1. linzhiite (FeSi<sub>2</sub>), -2.4% biaxial strain parallel to (001), zero out-of-plane strain: r2SCAN (remark: without LO-TO splitting) highest zone-center phonon frequency 581 cm-1
2. Sr2Sc2O2S3 [C2/m]: PBEsol (remark: without LO-TO splitting) highest zone-center phonon frequency 671 cm-1
3. FK<sub>2</sub>RbTe [No. 123]: SevenNet-0 (machine-learned potential) (remark: without LO-TO splitting) highest zone-center phonon frequency 202 cm-1
4. Ag2HgI4 [P-42m]: r2SCAN+D3(BJ)-ATM (remark: without LO-TO splitting) highest zone-center phonon frequency 122 cm-1
5. HgAs2 [P-3m1]: PBEsol (remark: without LO-TO splitting) highest zone-center phonon frequency 233 cm-1
6. AlMg<sub>2</sub>Rh<sub>4</sub>Si [No. 123]: MACE-MPA-0 (machine-learned potential) (remark: without LO-TO splitting) highest zone-center phonon frequency 363 cm-1
7. LiO<sub>4</sub>RbW [No. 82], uniaxial [001] strain of -1.2%: LDA (remark: without LO-TO splitting) highest zone-center phonon frequency 960 cm-1
8. SiZr<sub>2</sub> [No. 140], biaxially strained by -1.6% in the (001) plane: HSE06 (remark: without LO-TO splitting) highest zone-center phonon frequency 358 cm-1
9. Cd<sub>2</sub>SeTe<sub>3</sub>Zn<sub>2</sub> [No. 156]: PET-OMat-S (machine-learned potential) (remark: without LO-TO splitting) highest zone-center phonon frequency 203 cm-1
10. Al<sub>4</sub>InP<sub>4</sub>Sb [No. 160]: LDA (remark: without LO-TO splitting) highest zone-center phonon frequency 463 cm-1
11. BaCaCdSe<sub>3</sub> [No. 63]: r2SCAN (remark: without LO-TO splitting) highest zone-center phonon frequency 222 cm-1
12. CaCd<sub>3</sub>O<sub>4</sub> [No. 221]: PET-MAD-S 1.6 (machine-learned potential) (remark: without LO-TO splitting) highest zone-center phonon frequency 399 cm-1
13. C<sub>6</sub>GeSi<sub>5</sub> [No. 157]: PBEsol (remark: without LO-TO splitting) highest zone-center phonon frequency 839 cm-1
14. CaPdSi [P4/nmm]: HSE06 (remark: without LO-TO splitting) highest zone-center phonon frequency 282 cm-1
15. CuNi<sub>5</sub> [No. 123]: EAM (force field) (remark: without LO-TO splitting) highest zone-center phonon frequency 314 cm-1
16. Al<sub>2</sub>IrY [No. 63]: PET-OMat-S (machine-learned potential) (remark: without LO-TO splitting) highest zone-center phonon frequency 344 cm-1
17. AsH<sub>2</sub>Rb [No. 44]: PBE0 (remark: without LO-TO splitting) highest zone-center phonon frequency 2136 cm-1
18. tetragonal SrTiO3 [I4/mcm], +3.6% shear strain between [110] and [001]: PET-MAD-S 1.6 (machine-learned potential) (remark: without LO-TO splitting) highest zone-center phonon frequency 811 cm-1; vs measured: unstrained SrTiO3 (cubic perovskite, Pm-3m): highest zone-centre phonon 546.1 cm⁻¹ (single crystal, 300 K, FTIR reflectivity)
19. Na2PdO2 [Cmc21]: MACE-MPA-0 (machine-learned potential) (remark: without LO-TO splitting) highest zone-center phonon frequency 476 cm-1
20. C15 Co<sub>2</sub>Nb [No. 227], +3% uniaxial deformation along [111], cell otherwise fixed: HSE06 (remark: without LO-TO splitting) highest zone-center phonon frequency 370 cm-1
21. GeCl3 [R-3]: HSE06+D3 (remark: without LO-TO splitting) highest zone-center phonon frequency 434 cm-1
22. K<sub>2</sub>LiP [No. 160]: HSE06 (remark: doubtful: it relaxed to a cell whose proportions differ from the given one's by over 8%; without LO-TO splitting) highest zone-center phonon frequency 306 cm-1
23. B<sub>2</sub>GeMgO<sub>6</sub> [No. 148]: PBEsol (remark: without LO-TO splitting) highest zone-center phonon frequency 1232 cm-1
24. AlCsH<sub>6</sub>NaRb [No. 216], biaxially strained by +1% in the (001) plane: r2SCAN (remark: without LO-TO splitting) highest zone-center phonon frequency 1459 cm-1
25. BSeCl [Amm2], +2% uniaxial strain along [010], other dimensions held: r2SCAN+D3(BJ) (remark: without LO-TO splitting) highest zone-center phonon frequency 991 cm-1
26. F<sub>4</sub>Si [No. 217]: r2SCAN+D3(BJ) (remark: without LO-TO splitting) highest zone-center phonon frequency 980 cm-1
27. MoPt3 [P4/mmm]: PBEsol (remark: without LO-TO splitting) highest zone-center phonon frequency 241 cm-1
28. Cs<sub>3</sub>CuF<sub>6</sub> [No. 2], P = 4 GPa: PBEsol (remark: without LO-TO splitting) highest zone-center phonon frequency 503 cm-1
29. CdSb<sub>2</sub>Sr<sub>2</sub> [No. 36], uniaxial [001] strain of +1%: PBEsol (remark: without LO-TO splitting) highest zone-center phonon frequency 152 cm-1
30. BaMg<sub>2</sub>O<sub>3</sub> [No. 71], P = 4 GPa: r2SCAN (remark: without LO-TO splitting) highest zone-center phonon frequency 554 cm-1
31. CaCoO<sub>8</sub>S<sub>2</sub> [No. 12]: HISS (remark: without LO-TO splitting) highest zone-center phonon frequency 1311 cm-1
32. GeSe<sub>4</sub>Sn<sub>3</sub> [No. 6], -2.25% uniaxial deformation along [010], cell otherwise fixed: rVV10 (remark: without LO-TO splitting) highest zone-center phonon frequency 191 cm-1